DFT results

Formula  Symmetry  System  expt.  Theory  Remark  V/N [Å^3/atom]
Ag₄CaSb₂  R3̄m, no. 166  -  -  r2SCAN+D3(BJ)  -  21.7
ZrS2  Fd-3m  -  -  vdW-DF2  -  25.3
YScO₃ (yttrium scandate)  R3c, no. 161  -  -  PET-OMAD-S (machine-learned potential)  -  12.6
MgV₂O₆ (magnesium metavanadate)  C2/m, no. 12  -0.8% biaxial strain in the (001) plane  unstrained MgV2O6 (C2/m): volume 11.28 Å³/atom (diffraction)  PBEsol  doubtful: this method may have relaxed the cell to another structure than the given one  13.1
Sc₂ZnAg  Fm3̄m, no. 225  -  -  LAK  -  20.3
MgTi2Ir  Fm-3m  -  -  r²SCAN  -  15.9
Li₃PO₄ (lithium phosphate)  I4̄2m, no. 121  -  Li3PO4 (Pnma): volume 9.89 Å³/atom (diffraction)  PBEsol  -  9.6
Sc₆CoNi₃Zn₂  I4mm, no. 107  -  -  N12  -  16.1
Pt₂RhAuZn₂  I4/mmm, no. 139  -  -  r²SCAN  -  14.6
SrZrAsPO₈  Cm, no. 8  -  -  MACE-MPA-0 (machine-learned potential)  -  15.3
Ti5Al2  C2/m  at 6 GPa  -  PET-OMAD-S (machine-learned potential)  -  15.4
Sc₂PdAu₃  P4mm, no. 99  -  -  HSE06  -  18.0
TaNb₂Ru₃Ni₃Cu₃  P1̄, no. 2  -  -  N12  -  13.1
AuInSSe  I2₁2₁2₁, no. 24  -  -  HSE06  doubtful: this method may have relaxed the cell to another structure than the given one  26.0
Ca₃Cu₂  P3̄m1, no. 164  -  -  r²SCAN  -  26.7
ZrMoN  P4/nmm  -  -  MACE-MPA-0 (machine-learned potential)  -  13.6
InHS  P1̄, no. 2  -  -  r2SCAN+D3(BJ)  -  22.4
Hf₃N₄ (hafnium(IV) nitride)  C2/m, no. 12  -1.5% biaxial strain in the (001) plane  unstrained Hf3N4 (I-43d): volume 10.75 Å³/atom (diffraction)  LDA  -  12.3
Ti₃GeO₈  Pmmm, no. 47  -  -  PBEsol+U  -  10.2
ordered PbSe₀.₈Te₀.₂  R3̄m, no. 166  at 6 GPa  -  HSE06  -  27.5
Rb₄HCl₂Br  P2/m, no. 10  -  -  r²SCAN  -  36.1
Sr₂GaSi  Amm2, no. 38  -  -  LDA  -  27.5
Sr₂SnSi₂  P2/m, no. 10  -  -  r²SCAN  -  27.1
ordered BiSbS₀.₅Se₀.₅Te₂  Cm, no. 8  +1% uniaxial strain along [001]  -  r2SCAN+D3(BJ)  -  31.3